{"compound": "sodium lanthanum zirconium oxide NaLaZr2O6", "space_group": "P4/mmm", "method": "DFT (PBE)", "lattice constant a [Å]": 4.108, "lattice constant c [Å]": 8.368, "density [g/cm³]": 5.179, "mean distance to the nearest neighbour [Å]": 2.226, "shortest distance from La to its first shell of neighbours [Å]": 2.741, "longest distance from La to its first shell of neighbours [Å]": 2.904}
{"compound": "Fe4Ni intermetallic", "space_group": "Fmmm", "method": "DFT-LDA", "net magnetic moment [μB/atom]": 1.87, "experiment": "Fe0.8Ni0.2 (alloy): saturation moment per atom 2.22 μB"}
{"compound": "rubidium tin chloride Rb2SnCl6", "space_group": "P4/mnc", "method": "DFT (PBE)", "calculated band gap [eV]": 2.56, "experiment": "Rb2SnCl6 (Fm-3m): optical gap 4.42 eV (powder, diffuse reflectance)"}
{"compound": "tungsten molybdenum oxide WMoO6", "space_group": "Amm2", "method": "DFT (PBEsol)", "lowest optical phonon at the zone centre (negative if imaginary) [cm⁻¹]": 74.94}
{"compound": "Bi2SbS3", "space_group": "P-3m1", "method": "rSCAN", "remark": "doubtful", "density of states at the Fermi level [states/eV per atom]": 0.500}
{"compound": "GaAsP2", "system": "sheet, -0.75% uniaxial strain along a shortest lattice vector", "method": "DFT (PBE)", "lattice constant a [Å]": 3.666, "lattice constant b [Å]": 21.35, "mean distance to the nearest neighbour [Å]": 2.344, "height between the outermost atoms [Å]": 5.253, "shortest distance from P to its first shell of neighbours [Å]": 2.304, "longest distance from P to its first shell of neighbours [Å]": 2.432}
{"compound": "Au3Ag5 intermetallic", "space_group": "Pm", "method": "DFT (PBEsol)", "volume [Å³/atom]": 16.8}
{"compound": "Al4TeSe2S", "space_group": "P3m1", "method": "HSE06@PBE", "calculated band gap [eV]": 1.06}
{"compound": "lanthanum yttrium aluminum oxide La2YAlO6", "space_group": "P3m1", "method": "r2SCAN meta-GGA", "formation energy [eV/atom]": -3.33}
{"compound": "SnSiC2", "space_group": "P3m1", "system": "P3m1 order with 38% unlike pairs", "method": "PET-OMAD-S+D3(BJ) (machine-learned potential)", "shear modulus (Hill average) [GPa]": 108.0, "Young's modulus (Hill average) [GPa]": 267.6, "elastic constant C11 [GPa]": 322.6, "elastic constant C12 [GPa]": 103.0, "elastic constant C13 [GPa]": 70.44, "elastic constant C33 [GPa]": 405.1}
{"compound": "Bi2TeSe", "space_group": "P3m1", "system": "+1.5% biaxial strain in the (0001) plane", "method": "MACE-MPA-0+D3(BJ) (machine-learned potential)", "volume [Å³/atom]": 32.0}
{"compound": "Sn2S3Se", "system": "2D form", "method": "HSE06@PBE", "calculated band gap [eV]": 1.85}
{"compound": "matlockite-type YOCl", "system": "+1.12% shear strain between [001] and [100]", "method": "DFT (PBEsol)", "calculated band gap [eV]": 5.14}
{"compound": "Cu4AuAgSn4 intermetallic", "space_group": "Pm", "system": "on the lattice of Pd4AuAgSn4", "method": "r2SCAN meta-GGA", "density of states within about 0.2 eV of the Fermi level [states/eV per atom]": 0.341}
{"compound": "TiNbCAl", "space_group": "R3m", "method": "DFT (PBE)", "volume [Å³/atom]": 14.5}
{"compound": "BN", "system": "2D form, +1% biaxial strain in its plane", "method": "DFT (PBE)", "lowest optical phonon at the zone centre (negative if imaginary) [cm⁻¹]": 805.1}